{"compound": "monoclinic O6 Si2 Sn1", "space_group": "C2/c, No. 15", "method": "B3LYP", "calculated energy gap [eV]": 5.48}
{"compound": "hexagonal zinc telluride", "space_group": "P6_3mc, No. 186", "system": "+1.5% uniaxial strain along [11-20], other dimensions held", "method": "GGA-PBEsol", "average distance from each atom to its closest neighbor [angstrom]": 2.629, "shortest Te nearest-neighbour distance [angstrom]": 2.627, "distance from tellurium to the furthest atom in its first coordination sphere [angstrom]": 2.639}
{"compound": "cubic Al1 Cr1 Fe2", "space_group": "Fm-3m, No. 225", "method": "PET-OMat-S (machine-learned potential)", "volume [Å3/atom]": 11.3}
{"compound": "orthorhombic Al1 Cs4 P4 V1", "space_group": "I222, No. 23", "method": "DFT-LDA", "volume [Å3/atom]": 30.9}
{"compound": "tetragonal O6 Pb2 Sn1 Ti1", "space_group": "P4mm, No. 99", "method": "MACE-MPA-0 (machine-learned potential)", "minimum optical phonon frequency ω_min at the Γ point (imaginary modes negative) [cm⁻¹]": 26.04}
{"compound": "gallium(III) antimonide", "experiment": "microindentation hardness = 4.6 GPa, longitudinal speed of sound = 4.3 km/s, transverse speed of sound = 2.52 km/s, Debye temperature = 265 K (bulk value)", "method": "GGA-PBEsol", "hardness (Vickers, empirical estimate) [GPa]": 4.607, "longitudinal sound velocity vl (polycrystalline) [km/s]": 4.052, "S-wave velocity of the polycrystalline material [km/s]": 2.340, "Debye temperature ΘD from the average sound velocity [K]": 253.1}
{"compound": "Ge3Si2C", "space_group": "P3m1", "system": "-1% biaxial strain in the (0001) plane", "method": "GGA-PBE", "near-Fermi-level density of states (DOS, window half-width ≈ 0.2 eV) [states/eV per atom]": 0.090}
{"compound": "Sr2SnRuO6", "space_group": "I4/m", "method": "GGA-PBEsol", "near-Fermi-level density of states (DOS, window half-width ≈ 0.2 eV) [states/eV per atom]": 0.497, "spin polarization around the Fermi energy [%]": -99.51, "highest spin moment of any atom [Bohr magnetons]": 1.373}
{"compound": "orthorhombic C1 Ge1 Si8", "space_group": "Imm2, No. 44", "system": "+2.25% shear strain between [010] and [100]", "method": "PET-OMAD-S (machine-learned potential)", "E(ε) − E(0) [meV atom⁻¹]": 1.201, "τ [GPa]": 0.924}
{"compound": "monoclinic Si1 Sn1", "space_group": "C2/c, No. 15", "method": "GGA-PBEsol", "ΔHf [eV atom⁻¹]": 0.15}
{"compound": "rhombohedral Dy1 Na1 S2", "space_group": "R-3m, No. 166", "method": "GGA-PBE", "near-Fermi-level density of states (DOS, window half-width ≈ 0.2 eV) [states/eV per atom]": 1.181, "mean magnitude of the group velocity on the Fermi surface [10⁵ m/s]": 0.582, "spin polarization around the Fermi energy [%]": -99.99, "highest spin moment of any atom [Bohr magnetons]": 4.748}
{"compound": "CuPt-ordered InGaP2", "space_group": "R3m, No. 160", "system": "+0.75% biaxial strain in the (0001) plane", "experiment": "InGaP2 (partially ordered, R3m): electron mass = 0.08 m_e (film, from linear shift of interface free-electron to acceptor line in GaAs/InGaP2 heterostructure, magneto-photoluminescence)", "method": "GGA-PBE", "effective mass of electrons [m₀]": 0.06}
{"compound": "orthorhombic Ag3 Ir1", "space_group": "Pmm2, No. 25", "method": "GGA-PBEsol", "remark": "doubtful", "mean magnitude of the group velocity on the Fermi surface [10⁵ m/s]": 3.741}
{"compound": "tetragonal PbTiO3", "space_group": "P4mm", "experiment": "C44 = 69 GPa (tetragonal), Poisson's ratio = 0.2 (perovskite, ceramic, approximate), Debye temperature = 337 K (polycrystal, calorimetric, specific heat)", "method": "GGA-PBEsol", "elastic constant C44 [GPa]": 56.54, "νH": 0.258, "longitudinal sound velocity vl (polycrystalline) [km/s]": 4.236, "S-wave velocity of the polycrystalline material [km/s]": 2.418, "Debye temperature ΘD from the average sound velocity [K]": 343.9}
{"compound": "monoclinic Ge3 Pb1 Se4", "space_group": "Pm, No. 6", "method": "r2SCAN+rVV10", "lattice parameter a [angstrom]": 4.531, "lattice constant b [angstrom]": 3.918, "length of lattice vector c [angstrom]": 11.21, "crystallographic density Dx [g/cm3]": 6.184, "average distance from each atom to its closest neighbor [angstrom]": 2.585, "∠(a, c) of the conventional cell [deg]": 90.04}
{"compound": "BaHg", "space_group": "Pm-3m", "system": "+1% biaxial strain in the (001) plane", "method": "PBE+D4", "volume [Å3/atom]": 36.1}